Computed values

At the r2SCAN+rVV10 level, PtZnGe (space group No. 216) shows a density of 10.80 g/cm^3, an energy above the lowest-energy combination of other phases of 46 meV per atom, an atomisation energy per atom of 4.33 eV/atom and a DOS at EF of 0.38 per eV per atom.
According to r2SCAN+rVV10, CuPSe2 (space group P21/c) has an E_exf of 17.9 meV/Å².
At the band alignment in G0W0 (on r2SCAN's bands) level, the (11-20) surface of ZnInAsSe (space group R3m) shows an IP (G0W0) of 5.83 eV and an EA (G0W0, most stable surface) of 4.67 eV.
At the r²SCAN level, rutile germanium dioxide shows an ion-clamped dielectric constant of 4.03, a wavenumber of the lowest optical phonon at the Γ point of 170 1/cm and a frequency of the highest optical mode at the Γ point (LO–TO splitting included) of 849 1/cm. When it is measured, the electronic permittivity is 4.4 (along c).
At the r²SCAN level, the (10-10) facet of Ca6PtGa2 (space group No. 189) shows an E_vac − EF of 2.90 eV.
According to r2SCAN+rVV10, bismuth oxide (space group No. 227) has a ΔEf of -1.30 eV/atom. Measurements on Bi2O3 (monoclinic, P21/c) find a formation enthalpy of -574 kJ/mol (298 K).
At the r2SCAN+rVV10 level, Li6Ba2SrTe6 (space group R-3) shows a weighted surface energy of the Wulff shape of 0.35 J/m^2, a surface area fraction of the dominant form on the equilibrium crystal shape of 81 %, a flatness of the Wulff polyhedron of 1.1, an elongation ratio of the Wulff shape of 1, a Wulff crystal sphericity of 0.84 and an energy of formation of a 5 nm nanocrystal of -1.432 eV/atom.
According to r²SCAN, the (10-11) surface of Th2(CN2)N2 (space group P-3m1) (remark: on (10−11), next to N and Th) has a dissociative adsorption barrier of gas-phase H2 (r2SCAN) of 0.36 eV, a r2SCAN E_act for H2_ads dissociation of 0.46 eV, a r2SCAN saddle-point energy for H2 dissociation of 0.36 eV and an energy of dissociatively adsorbed H2 with adjacent fragments, using the r²SCAN functional of 0.03 eV.
According to the study of doping limits (r2SCAN, against HSE06's band edges), BaSrTiO4 (space group Pnma) has a p-type doping limit relative to the valence band maximum of 0.90 eV.
At the r²SCAN level, MgCuGaSn3As6 (space group No. 4) shows a bulk elastic modulus of 57 GPa.
At the r2SCANh level, YAcN2 (space group No. 33) shows a ΔEf of -1.53 eV/atom.
According to PBEsol, Be2Al3As3Te2 (space group No. 44) has a density of 4.27 g/cm^3 and an energy above the lowest-energy combination of other phases of 35 meV per atom.
According to r2SCAN+rVV10, Sc4PbBi3 (space group Pm-3m) has a cell volume per atom of 26.6 Å³ per atom.
According to r²SCAN, Mg5Zn4O9 (space group No. 12) has a ΔEf of -2.34 eV/atom.
At the r²SCAN level, the (110) facet of Zr2Ni2Sn (space group No. 127) (non-spin-polarized) shows a surface energy of 1.84 J/m^2.
At the r2SCAN+rVV10 level, GeTeSe (space group No. 24) shows a bulk elastic modulus of 21 GPa.
At the r2SCAN+rVV10 level, Cs2ZnSnSe4 (space group No. 121) shows a cell volume per atom of 31.5 Å³ per atom.
At the r²SCAN level, MnAg3Sn4 (space group No. 164) shows a density of 7.84 g/cm^3, an energy above the lowest-energy combination of other phases of 95 meV per atom, an atomisation energy per atom of 3.03 eV/atom and a DOS at EF of 0.38 per eV per atom.
At the HSE06 with spin-orbit coupling level, Zn2Be8PoTe9 (space group Cm) shows a difference between the direct and fundamental band gaps (HSE06+SOC) of 0.13 eV and a SOC-induced band gap narrowing (HSE06) of 0.34 eV.
At the HSE06 level, Sr16CuHf15O45F3 (space group No. 1) shows a calculated band gap Eg of 3.40 eV.
According to PBEsol, Hf8Tl2Al2N5 (space group No. 164) has a calculated band gap Eg of 0.00 eV.
At the r²SCAN level, the (211) facet of Dy2Mn2O7 (space group No. 227) shows a surface energy of 1.97 J/m^2.
According to r²SCAN, silver(II) fluoride (space group No. 36) has a density of 5.32 g/cm^3, an energy above the lowest-energy combination of other phases of 111 meV per atom and an atomisation energy per atom of 2.76 eV/atom. When AgF2 (orthorhombic, Pbca) is measured, the density is 5.942 g/cm³.
At the r2SCAN+D4 level, the (11-1) facet of (C16H17ONTe)(C16H17O2N) (space group No. 1) shows a surface energy of 0.11 J/m^2.
According to r2SCAN+rVV10, HgCd2O2(OH)Cl (space group No. 12) has a ΔEf of -1.07 eV/atom.
According to r²SCAN, RbHf3TiN5 (space group P3m1) has a ΔEf of -1.61 eV/atom.
At the r2SCAN+rVV10 level, Ag8Hg3HfSn3TcTe8Se8 (space group No. 5) shows a cell volume per atom of 29.8 Å³ per atom.
At the r2SCAN+rVV10 level, Cu2SiSe3 (space group No. 36) shows a density of 5.31 g/cm^3, an energy above the lowest-energy combination of other phases of 21 meV per atom and an atomisation energy per atom of 3.87 eV/atom. As measured, Cu2SiSe3 (β, monoclinic, Cc) has a density of 5.15 g/cm³.
According to r²SCAN, the (0001) facet of KLaAu2Sb2 (space group No. 194) (a different cut) has a surface energy of 0.56 J/m^2.
According to HSE06, Y2Al25N27 (space group I-4m2) has a calculated band gap Eg of 2.09 eV.
According to r2SCAN+rVV10, the (001) facet of Sr4ThCO4 (space group No. 139) has a surface energy of 0.61 J/m^2.
At the r²SCAN level, CaCdBe2F8 (space group No. 82) shows a cell volume per atom of 10.7 Å³ per atom.